DFT results

hexagonal perovskite RbMgH₃ was studied in r²SCAN, where its theoretical bandgap energy equals 3.26 eV. Within r²SCANh, GaCl₂ (space group Pnna, no. 52) is found to have a theoretical bandgap energy of 4.94 eV. Within r²SCANh, ordered MgTe₀.₂₅Se₀.₅S₀.₂₅ (space group P4̄m2, no. 115) is found to have a theoretical bandgap energy of 3.08 eV. Sn₃WO₆ (space group C2/c, no. 15) was studied in HSE06, where its theoretical bandgap energy equals 2.66 eV. Ca₃PN (space group Pm3̄m, no. 221) was studied in HSE06, where its theoretical bandgap energy equals 1.63 eV. InGeSe (space group R-3m) (start: r²SCAN) was studied in GW (G0W0 from r²SCAN), where its theoretical bandgap energy equals 0.79 eV. SmCo9Si4 (space group I4/mcm) was studied in r²SCAN (remark: 4f levels left out), where its theoretical bandgap energy equals 0.00 eV. In the lab, it shows a band gap of 0 eV (metallic, no gap). Within r²SCAN, Ta6O (space group C2/m) is found to have a theoretical bandgap energy of 0.00 eV. Within HSE06, NiTeO₄ (space group P2₁/c, no. 14) is found to have a theoretical bandgap energy of 2.56 eV. Within r²SCAN+U, Ag2MnV2O7 (space group P-421m) is found to have a theoretical bandgap energy of 2.32 eV. Within TASK, Sb₂Se₂S (space group R3̄m, no. 166) is found to have a theoretical bandgap energy of 0.62 eV. Measurements on Sb2Se2S (alloy, Pnma) find a band gap of 1.25 eV (nanostructure, optical absorption). Al₄SiO₈ (space group C2/m, no. 12) was studied in HSE06, where its theoretical bandgap energy equals 6.68 eV. When Al4SiO8 (mullite, Pbam) is measured, the band gap is 7.7 eV (single crystal, electron energy loss). Within HSE06, K₂Zn₆O₇ (space group Pnnm, no. 58) is found to have a theoretical bandgap energy of 2.54 eV. AlGeO3 (space group P-31m) was studied in evGW0, where its theoretical bandgap energy equals 6.49 eV. zinc-blende AlN was studied in GW (G0W0 from r²SCAN), where its theoretical bandgap energy equals 5.35 eV. As measured, it has a band gap of 5.34 eV (zinc blende, indirect). MnSnF₆ (space group R3̄, no. 148) was studied in HSE06, where its theoretical bandgap energy equals 3.97 eV.